First-principles data

Compound, Symmetry, Method, Volume [Å³/atom], experiment
lithium trisilicate (Li2Si3O7), Pbcm, r2SCAN+rVV10, 11.8, "volume = 11.95 Å³/atom (298 K, diffraction)"
Pt5ZnAs (platinum zinc arsenide), P4/mmm, r2SCAN+rVV10, 15.5, -
GaNb3O9 (gallium niobium oxide), C2/c, r2SCAN, 15.9, -
Sr2TaO4 (strontium tantalum oxide), I4/mmm, r2SCAN+rVV10, 14.4, -
Zr2Si3, Fmmm, r2SCAN, 17.1, -
SnSb2Te3, P3m1, r2SCAN+rVV10, 32.1, -
pyrochlore neodymium dititanate, -, r2SCAN, 12.5, Nd2Ti2O7 (P21): volume = 12.25 Å³/atom (diffraction)
Na3TlBr6, P21/c, r2SCAN+rVV10, 28.2, -
Ti2Pd9Bi intermetallic, P4/mmm, r2SCAN, 15.6, -
Li3Pd3Be2, P-62m, r2SCAN, 12.5, -
NaTl7S8O24F8, Cm, HSE06, 17.3, -
HfGaGe (hafnium gallium germanide), Cmcm, r2SCAN, 17.6, -
Sn4TeSe3, Pm, optB86b-vdW, 28.4, -
Co2TiSi, Fm-3m, r2SCAN, 11.7, -
Sn24Ge7SiO40, P1, r2SCANh, 16.4, -
Bi14CrO24 (bismuth chromium oxide), P1, r2SCAN+rVV10, 16.4, -